Calculated properties

Crystal, Space group, System, Method, Remark, Result, experiment
rubidium hexafluoroarsenate, No. 148, -, r²SCAN, -, average volume per atom 15 Å^3/atom, -
RbCa2ScO4, Cmmm, -, HSE06, -, calculated minimum direct band gap 4.74 eV, -
In₂Be₂Te₅, No. 5, -, r²SCAN, -, ion-clamped dielectric constant (r²SCAN) 8.44, -
ThBaBr₆, No. 51, -, HSE06, -, calculated minimum direct band gap 4.01 eV, -
ZrLiSiAs, No. 129, -, r²SCAN, -, average volume per atom 17 Å^3/atom, -
In₂AuNa, No. 63, -, r2SCAN+rVV10, -, heat of formation -0.4 eV/atom, -
AlHfSc, No. 194, -, r²SCAN, -, density 6.82 g/cm^3; cohesive energy 4.96 eV/atom; DOS at EF 1.125 per eV per atom, -
orthorhombic CuSrO₂, -, "bands: r2scan, kelvin: 600", "r2SCAN+DMFT on the frontier bands at 600 K, paramagnetic", -, paramagnetic DMFT energy gap in a low-energy model of the frontier bands 1.9 eV; screened local moment along a single axis in paramagnetic frontier-band DMFT 1 μB, "CuSrO2 (Cmcm): band gap = 1.42 eV (single crystal, 300 K, polarized absorption)"
ScZr2O5Br, P21/m, -, r2SCAN+D4, -, magnetic moment 0.0 μB/atom, -
Zr₂Se₃, No. 15, -, r²SCAN, -, heat of formation -1.5 eV/atom, -
yttrium iodide, No. 148, -, HSE06, -, calculated band gap 3.8 eV, -
MnTcTa₂, No. 225, -, r²SCAN, -, heat of formation -0.3 eV/atom, -
Ag₂TeI₆, No. 162, -, r2SCAN+D4, -, heat of formation -0.2 eV/atom, -
CoRbCsH₅, No. 38, -, r²SCAN, -, density 3.37 g/cm^3; cohesive energy 2.42 eV/atom, -
Bi₂BaLi₂, No. 129, -, r2SCAN+rVV10, -, width of the transparency window above the lowest plasmon 0.00 eV; width of the hyperbolic energy window 1.16 eV; chroma C* 22; L* colour parameter 54; color coordinate a* 11; color coordinate b* -19, -
Ni₆Co₆PuB₆, No. 166, -, r²SCAN, -, B0 219 GPa, -
LiAlC, F-43m, -, "G0W0@r2SCAN, before the exciton", -, one-shot GW bandgap before subtracting the exciton binding energy 1.87 eV, -
Mo₃B₄, No. 71, -, r²SCAN, -, density 8.18 g/cm^3; signed distance to the hull of all other phases (positive above) 61 meV/atom; cohesive energy 6.38 eV/atom; DOS at EF 0.42 per eV per atom, -
BiLa₂O₄Br, No. 99, -, "r2SCAN, of the electrons alone", -, refr. index 2.167; birefringence magnitude 0.190, -
Sn₂CdPb₂Te₅, No. 166, -, r2SCAN+rVV10, -, heat of formation -0.4 eV/atom, -
CrCs₂F₆, No. 139, -, r2SCAN+rVV10, the magnetic order is undecided, maximum local magnetic moment 1.60 μB; μ_0M_s 0.14 T; E(lowest non-FM order) − E(FM) 0.0 meV per magnetic atom, -
Be₂CaP₂, No. 164, -, r2SCAN+rVV10, without LO-TO splitting, highest-frequency Γ mode without LO–TO splitting 527 1/cm, -
SnMgCs₂Cl₆, No. 225, -, the Bethe-Salpeter equation (on r2SCAN's bands), -, Eb^BSE (lowest singlet exciton) 0.618 eV; E(first bright exciton) − E(S1) 0.000 meV; total oscillator strength per unit volume of the lowest-energy bright exciton 4.29 per nm³; exciton singlet–triplet splitting 962.8 meV, -
TlRbI₂Br₂, No. 107, -, r²SCAN, without LO-TO splitting, highest-frequency Γ mode without LO–TO splitting 175 1/cm, -
TiWO₁₀P₂, No. 85, -, r²SCAN, -, ion-clamped dielectric constant (r²SCAN) 4.11, -
TlAu₃Ge, No. 99, -, r²SCAN, -, average volume per atom 23 Å^3/atom, -
schafarzikite-type zinc antimonite, -, -, HSE06, -, calculated minimum direct band gap 3.57 eV, -
CrCs₂Cl₆, No. 225, -, r2SCAN+rVV10, -, calculated band gap 0.3 eV, -
BaRa₅, No. 65, -, linear response in PBEsol, -, λ 0.27, -
Cu₄MgY, No. 216, -, r²SCAN, -, heat of formation -0.2 eV/atom, -
MgPt4Al4, I4/mmm, "wavelength: 633, thickness: 10", "PBE, from the optical spectrum", -, free-carrier plasma frequency ωp 5.97 eV, -
BeSrGe, No. 194, -, PBEsol with the coupling to phonons, -, linear specific heat coefficient 2.38 mJ/(mol K²), -